First-principles data

- Ga2AlP3 (No. 156), -2% uniaxial strain along [0001]: LDA E_strained − E_unstrained 4.076 meV/atom, uniaxial stress (tension positive) -3.189 GPa
- AlHf2TaO8 (No. 82): MACE-MPA-0 (machine-learned potential) elastic constant C11 388.4 GPa, elastic constant C12 189.7 GPa, elastic constant C13 103.2 GPa, elastic constant C33 314.7 GPa, elastic constant C44 -21.61 GPa
- TaWMoP3 (P3m1): LDA formation enthalpy -0.76 eV per atom
- Sc2InGaSe6 (No. 146): GGA-PBEsol (remark: doubtful: the gap is so narrow that the bands may be inverted) harmonic average of the effective mass of holes over crystal directions 0.670 m_e
- Ni2Cu3Al3 (No. 12), +3% biaxial strain in the (010) plane, other dimensions held: r²SCAN+rVV10 theoretical bandgap 0.00 eV
- PtCu3 (No. 12), +6.75% shear strain between [100] and [010]: EAM (force field) E_strained − E_unstrained 6.453 meV/atom, shear stress τ 2.608 GPa
- HgSO4 (F-43m): GGA-PBE average electron effective mass 0.44 m_e
- TaMnB4 (No. 160), -1% biaxial strain in the (0001) plane: GGA-PBEsol a 2.965 Å, c 20.18 Å, density 9.047 g/cm^3, ⟨dNN⟩ 1.896 Å, shortest B nearest-neighbour distance 1.712 Å, distance from boron to the furthest atom in its first coordination sphere 2.034 Å
- shandite-type Ni3In2S2, +1.5% uniaxial strain along [0001]: GGA-PBE a 5.413 Å, c 13.85 Å, density 6.661 g/cm^3, ⟨dNN⟩ 2.336 Å, shortest S nearest-neighbour distance 2.172 Å, distance from sulfur to the furthest atom in its first coordination sphere 2.172 Å [measured: unstrained Ni3In2S2 (R-3m): a = 5.371, c = 13.563 Å (293 K, X-ray diffraction)]
- cubic TaC: GGA-PBE near-Fermi-level density of states (DOS, window half-width ≈ 0.2 eV) 0.319 states/eV per atom, average band velocity magnitude at EF 9.505 10⁵ m/s, shear modulus (VRH average) 223.7 GPa, E_VRH 546.9 GPa, elastic constant C11 732.5 GPa, elastic constant C12 126.1 GPa [measured: shear modulus 220 GPa (B1, 300 K), Young's modulus 560 GPa, C11 550 GPa (B1, single crystal, neutron data), C12 150 GPa (B1, single crystal, neutron data)]
- hexagonal graphite (C), -2.4% biaxial strain in the (0001) plane: LDA E_strained − E_unstrained 44.35 meV/atom, mean in-plane stress (negative in compression) -35.35 GPa
- GeO (No. 36): LDA formation enthalpy -1.17 eV per atom [measured: GeO (phase not stated): formation enthalpy -261.9 kJ/mol (298 K)]
- InTe-II: GGA-PBE near-Fermi-level density of states (DOS, window half-width ≈ 0.2 eV) 0.507 states/eV per atom, average band velocity magnitude at EF 9.169 10⁵ m/s
- Cu2Sc2S3Se (No. 5), at 1.5 GPa: r²SCANh theoretical bandgap 1.96 eV
- InScN2 (No. 156): SevenNet-0 (machine-learned potential) formation enthalpy -0.83 eV per atom
- Ag2CO3 (No. 15): HSE theoretical bandgap 2.89 eV [measured: Ag2CO3 (monoclinic, P21/m): band gap 2.5 eV]